First-principles data

NiPtCuAl (F-43m) was studied in EAM (force field), where its K0 equals 151 GPa.

PtSi (Fm-3m) was studied in PBE, where its K0 equals 164 GPa.

Within PBE, open-framework silicon (Si24) is found to have a K0 of 78 GPa. Experimentally, it has a bulk modulus of 91 GPa (powder, synchrotron X-ray diffraction in a diamond anvil cell).

B2 CoAl (Pm-3m) was studied in RPBE, where its K0 equals 167 GPa. As measured, it has a bulk modulus of 162 GPa.